DFT results

When HfAl2BaO6 [P4/mmm] is calculated with revPBE, the cell volume per atom is 11.0 Å³/atom.

We ran PW91 on AlIr2Si2 [P-3m1] and found that its cell volume per atom is 15.1 Å³/atom.

We ran SevenNet-l3i5 (machine-learned potential) on Zn4Cu2AuRh [Pmmm] and found that its cell volume per atom is 14.2 Å³/atom.

When Zn2ScAl3O8 [R-3m] is calculated with MACE-MPA-0 (machine-learned potential), the cell volume per atom is 10.4 Å³/atom.

We ran MACE-MPA-0 (machine-learned potential) on PtCu2 [P-3m1] and found that its cell volume per atom is 13.5 Å³/atom.

In experiments on Bi2O2Se (I4/mmm), the volume is 18.49 Å³/atom (diffraction). We ran RPBE on bismuth oxyselenide [I4/mmm] and found that its cell volume per atom is 20.4 Å³/atom.

When AlIn2Cu3O6 [C2/m] is calculated with MACE-MPA-0 (machine-learned potential), the cell volume per atom is 13.0 Å³/atom.

Experiment gives PbS (Fm-3m) a volume of 25.86 Å³/atom (120 K, diffraction). We ran AM05 on galena (lead sulfide) [Fm-3m] and found that its cell volume per atom is 26.0 Å³/atom.

We ran PBE on SnZnO2 [P-4m2] and found that its cell volume per atom is 15.9 Å³/atom.

Measurements on unstrained As (Cmce) find a volume of 22.13 Å³/atom (diffraction). We ran LDA on black arsenic (-1.5% uniaxial strain along [001]) and found that its cell volume per atom is 21.0 Å³/atom.

When MoHfTi2Si4 [Pmm2] is calculated with PBE, the cell volume per atom is 15.6 Å³/atom.

In the lab, VYO3 (Pnma) shows a volume of 11.14 Å³/atom (diffraction). We ran PBE on VYO3 [P63/mmc] and found that its cell volume per atom is 12.7 Å³/atom.